Simulation summary

formula; space group; case; experiment; theory; remark; calculated band-gap energy [eV]
AlIn₂P₂As; No. 8; fixed In₂GaP₂As cell; -; LAK; -; 1.87
C₁₆H₂₂Br₆F₂N₂Sn; No. 2; -; optical gap 2.58 eV; DD-RSH-CAM; -; 4.11
Nb₂Co₃Cu intermetallic; No. 166; (101̄0) biaxial strain, ε = +2%; -; r²SCAN; -; 0.00
ordered In₀.₅Al₀.₅P₀.₅As₀.₅; No. 25; +3% uniaxial deformation along [001], cell otherwise fixed; -; GW (G₀W₀@LDA); -; 1.21
In₂Sc₂P₃F₃; No. 5; under uniaxial strain of +1.5% in the [010] direction; -; evGW0@r2SCAN; -; 1.54
ordered HgS₀.₅Te₀.₅; No. 122; -; -; LDA; -; 0.00
Ba₂IrPtSe₆ (barium iridium platinum selenide); No. 225; -; -; GGA-PBEsol; -; 0.00
ordered Mg₀.₂₅Cd₀.₅Zn₀.₂₅Te; No. 25; -; -; B3LYP; -; 2.28
SrCa₂In₂As₄ (strontium calcium indium arsenide); No. 2; atomic ordering with C2/m symmetry; -; PBEsol+D3; -; 0.33
BaLuAgS₃ (barium lutetium silver sulfide); No. 63; +1% equibiaxial strain in (001), other strain components zero; -; GGA-PBEsol; -; 1.48
Al₃GaInY₂N₇; No. 8; -; -; HSE; -; 2.81
ordered GeS₀.₂Te₀.₈; No. 166; -; -; HSE; -; 0.44
BaPtAs₂ (barium platinum arsenide); No. 63; -; -; GGA-PBEsol; -; 0.00
DyHO2; P21/m; -; -; HSE; doubtful; 5.11
Cu₂Pd₅ intermetallic; No. 12; -; -; LDA; -; 0.00
BaPbSn₂O₆ (barium lead tin oxide); No. 25; -4.5% equibiaxial strain in (010), other strain components zero; -; GGA-PBEsol; -; 2.19